YZnGa [P6_3mc, hexagonal], at 4 GPa by GGA-PBEsol (remark: without LO-TO splitting) -> ω_max(Γ) 235 cm-1
KTlI2 [R3m, rhombohedral] by PET-OMat-S (machine-learned potential) -> B0 12 GPa
chalcopyrite CdGeAs2 by HSE -> calculated energy gap 0.43 eV; vs measured: band gap = 0.54 eV (chalcopyrite)
HfZrZnIn [I4/mmm], at 15 GPa by r²SCAN -> average volume per atom 17.7 Å3/atom
Li2AgIn [F-43m, cubic] by LDA -> average volume per atom 16.2 Å3/atom; vs measured: volume = 17.74 Å³/atom (diffraction)
Pd4AgAl5 [P4/mmm, tetragonal] by AM05 -> average volume per atom 14.4 Å3/atom
TaIr [P4/mmm, tetragonal] by PBEsol+SOC -> average volume per atom 15.6 Å3/atom; vs measured: TaIr (Pmma): volume = 15.47 Å³/atom (diffraction)
B19 TiAu, +1.5% biaxial strain in the (001) plane by r²SCAN -> calculated energy gap 0.00 eV
BaSrSnTe3 [C2/m, monoclinic] by HISS -> calculated energy gap 2.11 eV
CdAt2 [R-3m, rhombohedral] by HSE06+D3 -> lowest optical phonon frequency at Γ (imaginary shown as negative) 35.92 cm-1
Ca3Sn2PbTe6 [C2/m, monoclinic] by r2SCAN-L -> effective mass of electrons 0.15 m0
TiBr2 [R3m] by r2SCAN+D3(BJ) -> lowest optical phonon frequency at Γ (imaginary shown as negative) 123.5 cm-1
CdZnAl4O8 [R3m, rhombohedral] by SevenNet-l3i5 (machine-learned potential) -> B0 180 GPa
Nb3WC2N2 [Pmm2, orthorhombic] by r²SCAN -> density of states within about 0.2 eV of the Fermi energy 0.424 states/eV per atom
PtPdSn [C2/m] by GGA-PBEsol -> density of states within about 0.2 eV of the Fermi energy 0.475 states/eV per atom, G_Hill 38.78 GPa, E_VRH 107.9 GPa, ν_VRH 0.391, longitudinal acoustic velocity (polycrystalline average) 3.941 km/s, transverse acoustic velocity vT in polycrystalline form 1.670 km/s
ZrOHI [R-3m, rhombohedral], at 8 GPa by LDA -> average volume per atom 13.7 Å3/atom
Li4CaN2 [I41/amd] by PET-OMAD-S (machine-learned potential) -> B0 60 GPa
B2NP [I-42d], -3.6% biaxial strain in the (001) plane by GFN1-xTB (tight binding) -> average volume per atom 8.2 Å3/atom
Nb2Ni3RhAl6 [I4mm], at 5 GPa by HSE -> calculated energy gap 0.00 eV
WSn3S5Se3 [Pm, monoclinic] by r2SCAN+rVV10 -> formation energy -0.49 eV atom⁻¹
TaNbWRu3 [Pm, monoclinic] by r²SCAN -> average volume per atom 15.4 Å3/atom
La2O2Te [P-3m1, trigonal] by GGA-PBEsol -> lowest optical phonon frequency at Γ (imaginary shown as negative) 101.3 cm-1
Mo2RuNi [Pmm2, orthorhombic] by revTPSS -> average volume per atom 13.7 Å3/atom
Sr2AuBiO6 [C2/m, monoclinic], -0.8% biaxial strain in the (010) plane by GGA-PBEsol (remark: without LO-TO splitting) -> ω_max(Γ) 666 cm-1